r2SCAN gives ZrMnCoPb (space group F-43m) (remark: not the ground state; doubtful: the cells may be in different spin or electronic states, so their differences needn't come from the stated change) a density of 9.905 g/cm³ and a mean distance to the nearest neighbour of 2.821 Å. PBEsol gives FeCoZnSi (space group P4/mmm) ((1+1) SL) a density of 7.995 g/cm³, a mean distance to the nearest neighbour of 2.376 Å, a lattice constant a of 3.874 Å, a lattice constant c of 5.766 Å, a mean distance from Fe to its 13 nearest neighbours of 2.533 Å and a mean distance from Co to its 13 nearest neighbours of 2.531 Å. r2SCAN gives MoAs (space group P-6m2) a density of 8.772 g/cm³, a mean distance to the nearest neighbour of 2.551 Å, a lattice constant a of 3.351 Å, a lattice constant c of 3.327 Å and a mean distance from As to its 6 nearest neighbours of 2.551 Å. r2SCAN predicts that Tl2Al2P2SbAs (space group Pmm2) ((1+1) SL) has a density of 5.604 g/cm³, a mean distance to the nearest neighbour of 2.538 Å, a lattice constant a of 4.212 Å, a lattice constant b of 4.231 Å, a lattice constant c of 11.99 Å and a mean distance from As to its 4 nearest neighbours of 2.589 Å. r2SCAN gives PbZrO3 (space group Amm2) a density of 7.831 g/cm³, a mean distance to the nearest neighbour of 2.101 Å, a lattice constant a of 4.138 Å, a lattice constant b of 5.896 Å, a lattice constant c of 6.022 Å and a mean distance from Zr to its 6 nearest neighbours of 2.110 Å. When it is measured, a = 4.134, b = 5.89, c = 5.897 Å (diffraction, on the paper's own axes). When PbZrO3 (Pbam) is measured, the density is 8.3 g/cm³. PBEsol predicts that CoFe3PdNi (space group Pm) has a density of 9.299 g/cm³, a mean distance to the nearest neighbour of 2.471 Å, a lattice constant a of 4.398 Å, a lattice constant b of 2.565 Å, a lattice constant c of 6.200 Å and a β of the conventional cell of 91.20 °. r2SCAN gives Cr2TiTe2Se2 (space group Cm) ((1+1) SL) a density of 5.865 g/cm³, a mean distance to the nearest neighbour of 2.618 Å, a lattice constant a of 14.08 Å, a lattice constant b of 3.792 Å, a lattice constant c of 6.792 Å and a β of the conventional cell of 118.1 °. PBEsol gives CoNiPdInSb (space group Pmm2) ((1+1) SL) a density of 9.507 g/cm³, a mean distance to the nearest neighbour of 2.517 Å, a lattice constant a of 4.178 Å, a lattice constant b of 5.303 Å, a lattice constant c of 7.262 Å and a mean distance from Ni to its 11 nearest neighbours of 2.696 Å. PBEsol gives Fe3Co3Ni2 (space group P2/c) ((2+2) SL) a density of 8.965 g/cm³, a mean distance to the nearest neighbour of 2.430 Å, a lattice constant a of 4.316 Å, a lattice constant b of 4.895 Å, a lattice constant c of 8.205 Å and a β of the conventional cell of 99.33 °. PBEsol predicts that Fe4PtNi (space group P6/mmm) has a density of 11.55 g/cm³, a mean distance to the nearest neighbour of 2.364 Å, a lattice constant a of 4.010 Å, a lattice constant c of 4.925 Å and a mean distance from Fe to its 11 nearest neighbours of 2.509 Å. r2SCAN gives YLuNi4Sb2 (space group P-6m2) ((1+1) SL) a density of 9.018 g/cm³, a mean distance to the nearest neighbour of 2.636 Å, a lattice constant a of 4.256 Å, a lattice constant c of 8.710 Å, a mean distance from Y to its 14 nearest neighbours of 3.070 Å and a mean distance from Lu to its 14 nearest neighbours of 3.018 Å. r2SCAN predicts that CoNiSi2 (space group P2_1/m) ((1+1) SL) has a density of 6.173 g/cm³, a mean distance to the nearest neighbour of 2.256 Å, a lattice constant a of 5.154 Å, a lattice constant b of 3.141 Å, a lattice constant c of 5.776 Å and a β of the conventional cell of 90.32 °. r2SCAN predicts that ZrTiTe2 (space group P-6m2) ((4+4) SL) has a density of 7.173 g/cm³, a mean distance to the nearest neighbour of 2.857 Å, a lattice constant a of 3.747 Å, a lattice constant c of 30.03 Å, a mean distance from Zr to its 6 nearest neighbours of 2.919 Å and a mean distance from Ti to its 6 nearest neighbours of 2.810 Å. r2SCAN predicts that YScAu2Cd2 (space group P4/mmm) ((3+3) SL) has a density of 9.927 g/cm³, a mean distance to the nearest neighbour of 2.988 Å, a lattice constant a of 3.620 Å, a lattice constant c of 28.83 Å, a mean distance from Sc to its 10 nearest neighbours of 2.999 Å and a mean distance from Y to its 10 nearest neighbours of 3.145 Å. PBEsol gives FeCoPt2Ni2 (space group P-6m2) (2 + 2 superlattice) a density of 13.98 g/cm³, a mean distance to the nearest neighbour of 2.425 Å, a lattice constant a of 4.059 Å, a lattice constant c of 10.36 Å, a mean distance from Co to its 11 nearest neighbours of 2.566 Å and a mean distance from Fe to its 11 nearest neighbours of 2.576 Å. PBEsol predicts that KGdSe2 (space group R-3m) has a density of 5.119 g/cm³, a mean distance to the nearest neighbour of 2.982 Å, a lattice constant a of 4.193 Å, a lattice constant c of 22.64 Å and a mean distance from Se to its 3 nearest neighbours of 2.884 Å.